Computed values

Al1 Co1 Cu1 (No. 216), (110) surface plane, 5.8 Å thick film by GGA-PBEsol → surface energy 1.62 J/m²
Pt2 Se6 Sn1 (No. 164), neutral Se-on-Sn antisite (SeSn), supercell size: 36 atoms, reference: pure elements by SevenNet-l3i5 (machine-learned potential) (remark: doubtful: it includes the strain energy of another functional's geometry) → formation energy 1.67 eV
ordered AlP0.5Sb0.5 (No. 6) by r²SCAN → mean distance from Sb to its 4 nearest neighbours 2.635 Å
ordered Hf0.75Zr0.25O2 (No. 38), neutral O vacancy (VO) (site 4 of 6), supercell size: 24 atoms, reference: pure elements by WC (remark: doubtful: it includes the strain energy of another functional's geometry) → formation energy 6.43 eV
Bi2 Ca1 (No. 63), (001) surface plane, 4.5 Å thick film by AM05 (remark: doubtful) → density of states within about 0.2 eV of the Fermi level 0.836 states/eV per atom
Al2 C1 N1 Ti2 (No. 44), (010) surface plane, 8.3 Å thick film by GGA-PBE → density of states within about 0.2 eV of the Fermi level 0.401 states/eV per atom
Br2 Cr1 Ga1 S2 (No. 25), two-dimensional (2D) nanosheet, layer count 1 by DFT-LDA → largest spin moment on one atom 2.667 μB
Al4 N6 Sc1 Y1 (No. 6) by GGA-PBEsol → hole mass (harmonic mean over directions) 0.433 m_e, energy of mixing from YSc5N6 and YAl5N6 in the P2/m structure 82.50 meV/atom
C1 Si6 Sn1 (No. 111), neutral C vacancy (VC), supercell size: 32 atoms, reference: pure elements by PET-OMat-S (machine-learned potential) → formation energy 0.29 eV
ordered Ge1.5Si1.5N4 (No. 6) by GGA-PBE → lattice constant a 7.866 Å, lattice constant b 3.014 Å, lattice constant c 7.896 Å, density 4.230 g/cm³, mean distance to the nearest neighbour 1.771 Å, β of the conventional cell 119.7 °
Lu2 O7 Si2 (No. 12) by GGA-PBEsol → volume 12.6 Å³ per atom; vs expt.: volume 12.51 Å³/atom (293 K, diffraction)
Pb4 Se5 Sn1 (No. 139), (100) surface plane, 6.6 Å thick film by GGA-PBE → mean distance to the nearest neighbour 2.872 Å, distance between the film's outermost nuclei 4.293 Å, shortest distance between two atoms 2.735 Å
Ge7Si (R3), As substituting for Si, 1 in 4 by AM05 (remark: doubtful: it includes the strain energy of another functional's geometry) → substitution energy 0.01 eV
zircon-type YVO4 by GGA-PBEsol → formation energy -3.11 eV per atom
zincblende GaN, (110) surface plane, 8.0 Å thick film by HSE06@PBE (remark: doubtful: the step to a band edge, which was taken from another method's bands, may not hold here) → ionization energy 6.61 eV; vs expt.: GaN (P63mc): ionisation energy 7.5 eV (p-type; sum of electron affinity and band gap)
ordered Sc0.125Ga0.375Al0.5N (No. 166) by PET-OMat-S (machine-learned potential) → elastic Debye temperature 832.0 K
AlN (Fm-3m), (110) surface, 12.9 Å film by PBE+D4 → theoretical smallest direct gap 1.205 eV; vs expt.: AlN (F-43m): smallest direct gap 5.93 eV (film, spectroscopic ellipsometry)
fluorite-type NbH2 (Fm-3m) by GGA-PBE → density of states within about 0.4 eV of the Fermi level 0.361 states/eV per atom
ordered Sn0.125Ge0.875 (No. 8), As replacing Sn (AsSn), 1 of 4 replaced by MACE-MPA-0 (machine-learned potential) → substitution energy -0.11 eV
Hg2P3Cl (C2/c) by GGA-PBE (remark: doubtful: it includes the strain energy of another functional's geometry) → formation energy -0.19 eV per atom
1T-CrTe2 (No. 164), two-dimensional (2D) nanosheet, layer count 1 by r²SCAN+rVV10 → magnetic moment 0.84 μB per atom
Se1 Zn1, film with its surfaces parallel to the (110) planes, thickness ≈ 8 Å, S substituted for the outermost Se by revTPSS → electron affinity 3.68 eV
O1 Zn1, (10-10) surface plane, 8.5 Å thick film by DFT-LDA → theoretical smallest direct gap 1.032 eV; vs expt.: bulk O1 Zn1 (wurtzite, P63mc): band gap 3.37 eV (bulk)
Cu1 Si4 Ti2 Zn1 (No. 115), Ta replacing Ti (TaTi), Ta doping level: 12.5% by GGA-PBEsol → lattice constant a 3.568 Å, lattice constant c 8.566 Å, mean distance from the doped site to its 12 nearest neighbours 2.747 Å, change in volume per atom 0.403 %